Computed values

orthorhombic WS3 (tungsten trisulfide) [Pbcn], at 0.5 GPa
functional: rev-vdW-DF2
theoretical energy gap: 0.8 eV

CdZnGe2As4 [I-4], +1.6% uniaxial strain along [001], other dimensions held
functional: r2SCAN
theoretical energy gap: 0.2 eV

LiFeBr2I2 [C2]
functional: HSE06
theoretical energy gap: 2.6 eV

monoclinic C16H10HgN4S4 [C2]
functional: r2SCAN+D3(BJ)
theoretical energy gap: 2.7 eV

LaNiAl [C2/m], +3.38% shear strain between [010] and [100]
functional: r2SCAN
theoretical energy gap: 0.0 eV
experiment: unstrained LaNiAl (phase not stated): band gap 0 eV (a metal, no gap)

Cu2HgIn2Se5 [Cm]
functional: HSE06
theoretical energy gap: 0.4 eV

Zn2LiGaSe4 [Amm2]
functional: PBE0
theoretical energy gap: 1.9 eV

triclinic C18H12N4 [P-1], at 1 GPa
functional: HSE06+D3(BJ)
theoretical energy gap: 2.1 eV

tetragonal AgAu2In [I4/mmm]
functional: HSE06
theoretical energy gap: 0.0 eV

corundum-type indium sulfide, +1.5% uniaxial strain along [0001]
functional: PBEsol
theoretical energy gap: 0.4 eV
experiment: unstrained In2S3 (I41/amd): band gap 2.1 eV

tetragonal MoRuV6 [P4/mmm]
functional: HSE06
theoretical energy gap: 0.0 eV

cubic Ba2MoO6Zn [Fm-3m]
functional: EV93
theoretical energy gap: 2.5 eV

hexagonal As2Ga2Sr [P6_3/mmc]
functional: HSE06
theoretical energy gap: 0.4 eV

Ti2NbMoSe8 [Cm], +1.5% biaxial strain in the (100) plane, other dimensions held
functional: HSE06
theoretical energy gap: 0.0 eV

TlGeBiI6 [P312], on the lattice of CsGeBiI6
functional: r2SCAN+D3(BJ)
theoretical energy gap: 2.4 eV

Cu3Au-type CrPt3, +1.5% biaxial strain in the (110) plane
functional: r2SCAN
theoretical energy gap: 0.0 eV

orthorhombic PbSi5 [Fmm2], -2% uniaxial strain along [100]
functional: AM05
theoretical energy gap: 0.0 eV

CdZn3O4 [P-4m2]
functional: PBE0
theoretical energy gap: 2.5 eV
experiment: CdZn3O4 (alloy, P63mc): band gap 2.46 eV (film, near-band-edge luminescence)

Y4N2STeSe [P-1], P-1 order with 80% unlike pairs
functional: mBJ
theoretical energy gap: 2.0 eV

trigonal Al2Ca2Se5 [P-3m1]
functional: MN12-SX
theoretical energy gap: 2.1 eV

BaAlTe2F [P4/mmm], on the lattice of BaScTe2F
functional: HSEsol
theoretical energy gap: 0.0 eV

tetragonal CaCoSb2 [P4/nmm], at 6 GPa
functional: WC
theoretical energy gap: 0.0 eV

V4NbGa3 [I4/mmm]
functional: PBEsol
theoretical energy gap: 0.0 eV

rhombohedral Cd2GeO6Si [R-3], R-3 order with 100% unlike pairs
functional: HSE06
theoretical energy gap: 3.7 eV